formula & symmetry & theory & remark & result & experiment \\
\hline
β-Br$_{8}$Nb$_{3}$ & - & GGA-PBE & - & unit-cell edge length a 7.161 angstrom; lattice constant c 43.622 angstrom & a = 7.08, c = 38.975 Å (β) \\
rock-salt ZrC & Fm-3m & PBE+D3 & - & V/N 12.8 A^3/atom & volume 12.98 Å³/atom (298 K, diffraction) \\
C$_{2}$MgNa$_{2}$O$_{6}$ & R$\bar{3}$ & MS2, Reuss's bound, as under hydrostatic pressure & - & bulk elastic modulus 71 GPa & bulk modulus 68.6 GPa (single crystal, synchrotron single-crystal XRD in a diamond-anvil cell) \\
RbPSe6 & Pca21 & B3LYP & it relaxed far from the starting structure & V/N 37.3 A^3/atom & volume 28.92 Å³/atom (293 K, diffraction) \\
corundum-type Mg$_{4}$O$_{9}$Ta$_{2}$ & - & HSE06+D3 & - & calculated E$_{gap}$ 6.05 eV & - \\
cerussite (PbCO3) & Pnma & r²SCAN+D4 & - & E$_{form}$ -1.53 eV atom⁻¹ & formation enthalpy -700 kJ/mol (cerussite, 298 K) \\
CdS$_{4}$Tm$_{2}$ & Fd$\bar{3}$m & optB88-vdW & - & V/N 24.7 A^3/atom & - \\
tetragonal WSi2 & I4/mmm & AM05 & - & E$_{form}$ -0.50 eV atom⁻¹ & formation enthalpy -22.168 kcal/mol (298 K) \\
Al$_{2}$Fe$_{3}$Si$_{4}$ & Cmcm & OFR2 & - & Fe spin moment 0.00 Bohr magnetons & - \\
FeSiO3 & Pbca & HSE06+D3 & D3 may have made this false & calculated E$_{gap}$ 3.27 eV & - \\
PtAs2 & Pa-3 & SCAN & - & V/N 17.7 A^3/atom & volume 17.70 Å³/atom (diffraction) \\
CuRbS$_{3}$Zr & Cmcm & LDA & - & E$_{form}$ -1.37 eV atom⁻¹ & - \\
roquesite (CuInS$_{2}$) & - & HSE06+D3 & - & calculated E$_{gap}$ 1.39 eV & band gap 1.55 eV (bulk) \\
scheelite-type F$_{4}$GdLi & - & vdW-DF-cx & - & E$_{form}$ -3.78 eV atom⁻¹ & - \\
AlCV$_{2}$ MAX phase & P6$_{3}$/mmc & r²SCANh & - & unit-cell edge length a 2.877 angstrom; lattice constant c 13.060 angstrom & a = 2.918 Å (powder, X-ray diffraction) \\
2H-WSe2 & P63/mmc & r²SCAN, corrected for spin-orbit coupling & - & calculated E$_{gap}$ 1.25 eV & band gap 1.2 eV (layer-type) \\